Computed values

| Compound | Symmetry | Theory | Volume [A^3/atom] | lab value |
|---|---|---|---|---|
| BiMoN3 | R3c | DFT (r2SCAN) | 13.3 | - |
| LaSbSiO6 | P-6c2 | DFT (r2SCAN) | 12.6 | - |
| TiTaIrPtSi2 | Pmm2 | hybrid DFT (HSE06) | 16.9 | - |
| LiYMg2Cd4Te8 | P-3m1 | HSEsol | 32.4 | - |
| Ni4BeSi | C2/m | DFT (r2SCAN) | 9.9 | - |
| K3C4S | P-3m1 | r²SCAN+rVV10 | 24.7 | - |
| Li5C18As | P-6m2 | DFT (r2SCAN) | 10.5 | - |
| Y4Te2Se3 | P-3m1 | vdW-DF3-opt2 | 27.4 | - |
| Cu3GaAl2O6 | P-3m1 | DFT (r2SCAN) | 10.2 | - |
| NiPdP4 | P2/m | DFT-PBEsol | 14.7 | - |
| Na2Cu3Se3 | Cmcm | r²SCAN+rVV10 | 21.7 | - |
| NaLaScTaO6 | Pc | DFT (LDA) | 12.2 | - |
| NaLiB2C2 | P-3m1 | DFT (r2SCAN) | 8.5 | - |
| CsCl-type LuCu | - | r²SCAN+rVV10 | 18.7 | - |
| RbMn4O8 | C2/m | DFT (r2SCAN) | 10.8 | - |
| Nb8W6O7 | P4/mmm | DFT (r2SCAN) | 13.6 | - |
| Sn3WO6 | P21/m | DFT (r2SCAN) | 17.7 | - |
| K6O | P63/m | DFT (r2SCAN) | 56.6 | - |
| Dy6MgSc2HfS14 | P2/m | r²SCAN+rVV10 | 20.9 | - |
| Li5Sc4NbRh4HgSn5 | I-4 | DFT (r2SCAN) | 16.9 | - |
| FeCo2 | P-3m1 | DFT (r2SCAN) | 11.2 | - |
| Mn3Fe3Ge2 | P-6m2 | DFT (r2SCAN) | 13.0 | - |
| DyCu2Si2 | P-3m1 | DFT (r2SCAN) | 17.7 | - |
| WN2H2 | P-3m1 | rev-vdW-DF2 | 8.5 | - |
| rutile CoO2 | - | DFT (r2SCAN) | 8.5 | CoO2 (Cm): volume = 10.12 Å³/atom (diffraction) |
| V2B | P42/mnm | DFT (r2SCAN) | 11.9 | - |
| CsCu3O2 | P-3m1 | DFT (r2SCAN) | 21.0 | volume = 21.65 Å³/atom (diffraction) |
| Fe6Si2B | P-62m | DFT (r2SCAN) | 10.7 | - |
| Sr5Al2Sb6 | Pbam | r²SCAN+rVV10 | 32.6 | - |
| Ba3Pb3TiNb4O18 | R3m | hybrid DFT (HSE06) | 13.6 | - |
| CuTiO3 | Cc | r²SCAN+U | 10.3 | - |
| Ti2SiN | P63/mmc | DFT (r2SCAN) | 12.2 | - |